DFT results

[r2SCAN meta-GGA] Ti3MoN2 [Imma]: density = 6.061 g/cm³, mean distance to the nearest neighbour = 2.043 Å, lattice constant a = 6.030 Å, lattice constant b = 6.941 Å, lattice constant c = 7.005 Å, mean distance from the Mo site to its 3 nearest neighbours = 2.099 Å
[rVV10] NbPtMo2S8 [P-6m2]: density of states within about 0.4 eV of the Fermi level = 0.433 states/eV per atom, shear modulus (Hill average) = 24.75 GPa, Young's modulus (Hill average) = 64.03 GPa, elastic constant C11 = 157.4 GPa, elastic constant C12 = 58.38 GPa, elastic constant C13 = 15.68 GPa
[r2SCAN meta-GGA] Ga2Al2N3P [P3m1, no. 156], same cell size and shape as In2Al2N3P: lowest optical phonon at the zone centre (negative if imaginary) = 85.42 cm⁻¹
[DFT (PBEsol)] silver copper indium telluride AgCuIn2Te4 [I-4, no. 82]: lowest optical phonon at the zone centre (negative if imaginary) = 39.47 cm⁻¹, mean lattice thermal conductivity at 300 K = 4.127 W/(m K), lattice thermal conductivity across the c axis at 300 K = 4.134 W/(m K), lattice thermal conductivity along the c axis at 300 K = 4.113 W/(m K), mean lattice thermal conductivity at 300 K with a single isotope of each element = 4.153 W/(m K)
[DFT (PBEsol)] intermetallic HfTiCu [I4mm, no. 107]: elastic Debye temperature = 323.5 K
[M06-SX] intermetallic TaCo2Al [Fm-3m, no. 225], (001) plane strained biaxially by -1.5%: density of states within about 0.2 eV of the Fermi level = 0.123 states/eV per atom, spin polarisation near the Fermi level = 78.42 %, largest spin moment on one atom = 1.397 μB [experimental value: unstrained TaCo2Al (Fm-3m): ordered moment 0.75 μB (for Co)]
[PET-OMAD-S (machine-learned potential)] intermetallic PtAg3 [Pm-3m, no. 221], uniaxially strained by +3% along [111]: lowest optical phonon at the zone centre (negative if imaginary) = 108.5 cm⁻¹
[DFT-LDA] CdAlGaSe2Te2 [C2]: hole mass (harmonic mean over directions) = 0.283 m_e
[DFT (PBEsol)] Sr4NiPtCu2P4 [Imm2, no. 44], under biaxial strain of +2% in the (001) plane, other dimensions fixed (remark: doubtful): density of states within about 0.4 eV of the Fermi level = 0.334 states/eV per atom
[HSE06 hybrid DFT] yavapaiite-type BaZrP2O8: mean distance from P to its 4 nearest neighbours = 1.534 Å
[SevenNet-l3i5 (machine-learned potential)] intermetallic TiNb2Mn3 [P4/mmm, no. 123], uniaxially strained by +0.5% along [100]: volume = 14.0 Å³ per atom
[DFT (PBEsol)] In5As2PSO2 [Pmm2, no. 25]: highest zone-centre vibration of the computed cell = 498.0 cm⁻¹
[MS1] intermetallic Ta7Cr [Cmmm, no. 65]: density of states within about 0.2 eV of the Fermi level = 1.227 states/eV per atom
[HSE06 hybrid DFT] hafnium gallium nitride Hf2GaN [R3m, no. 160], at a pressure of 10 GPa: volume = 14.7 Å³ per atom
[DFT-LDA] ordered Mg0.25Zn0.75WO4 [P2, no. 3]: mean electron mass = 1.36 electron masses
[HSE06 hybrid DFT] intermetallic Ti3FeAl4 [P4/mmm, no. 123], same cell size and shape as Mn3FeAl4 (remark: doubtful: it relaxed to a cell whose proportions differ from the given one's by over 8%): density of states within about 0.2 eV of the Fermi level = 0.467 states/eV per atom